| crystal | symmetry | case | method | remark | result | measured |
|---|---|---|---|---|---|---|
| 1T-VSe2 | P-3m1 | on the lattice of PtSe2 | PBE+D3(BJ) | without LO-TO splitting | highest phonon wavenumber at q = 0 (without LO–TO splitting) 236 cm⁻¹ | - |
| Ga2AlSb3 | #44 | at 1.5 GPa | PBE0@PBE | - | calculated bandgap energy 1.6 eV | - |
| NbWVS6 | - | freestanding sheet | r2SCAN | doubtful | workfunction 5.9 eV | - |
| ordered WS0.75Se1.25 | #8 | -1.5% (100) biaxial strain | CHGNet 0.3.0+D3(BJ) (machine-learned potential) | - | V/N 19 Å^3/atom | - |
| NiCu4 | R-3m | - | PET-OMat-S (machine-learned potential) | - | elastic constant C44 49.09 GPa; νH 0.329; longitudinal wave velocity of the polycrystalline aggregate 5.107 km s⁻¹; S-wave velocity of the polycrystalline material 2.581 km s⁻¹; elastic Debye temperature θD 381.4 K | - |
| InAl2Sb3 | I-4m2 | - | r2SCAN | - | calculated minimum direct band gap 1.232 eV | - |
| ordered Hf0.25Zr0.75S2 | #38 | - | PBEsol | - | me* 0.27 m_0 | - |
| Sr2FeVO6 | #123 | - | PBE | - | electronic DOS in a window of about ±0.2 eV centered on the Fermi energy 0.247 states/eV per atom; near-EF spin polarization -34.32 %; largest on-site spin moment 3.371 μ_B | - |
| Sc3C2I | #164 | - | PET-OMAD-S (machine-learned potential) | - | Voigt–Reuss–Hill shear modulus 73.51 GPa; Young's modulus (Voigt–Reuss–Hill average) 175.9 GPa; elastic constant C11 219.6 GPa; elastic constant C12 45.33 GPa; elastic constant C13 43.17 GPa; elastic constant C33 173.2 GPa | - |
| ordered Si0.5Ge0.5 | #187 | - | rSCAN | - | calculated bandgap energy 0.6 eV | Si0.5Ge0.5 (alloy, amorphous): optical gap 1.43 eV (film, hydrogenated a-Si,Ge:H, about 50 at.% Ge, magnetron sputtered, Tauc plot) |
| Sr2BiNbO6 | Pmm2 | - | PBEsol | - | me* 1.80 m_0 | - |
| YSc2Ga3N6 | #12 | - | PET-OMAD-S (machine-learned potential) | - | V/N 11 Å^3/atom | - |
| Au3Zn3Ga2 | Amm2 | on the lattice of Cd3Zn3Ga2 | PBEsol | - | mean nearest-neighbor separation 2.744 Å; average nearest-neighbor distance at the 12-coordinate Au site 2.965 Å | - |
| 4H-germanium | - | +3% (0001) biaxial strain | r2SCAN | - | V/N 24 Å^3/atom | unstrained Ge (Fd-3m): volume 22.63 Å³/atom (diffraction) |
| HfSSe | P3m1 | - | PBE+D3(BJ) | - | Voigt–Reuss–Hill shear modulus 27.36 GPa; Young's modulus (Voigt–Reuss–Hill average) 66.23 GPa; elastic constant C11 131.9 GPa; elastic constant C12 25.45 GPa; elastic constant C13 8.74 GPa | - |
| A-lanthanum oxide | - | -0.75% (10-10) biaxial strain | PBEsol | doubtful | harmonic average of the effective mass of holes over crystal directions 1.445 m_0 | - |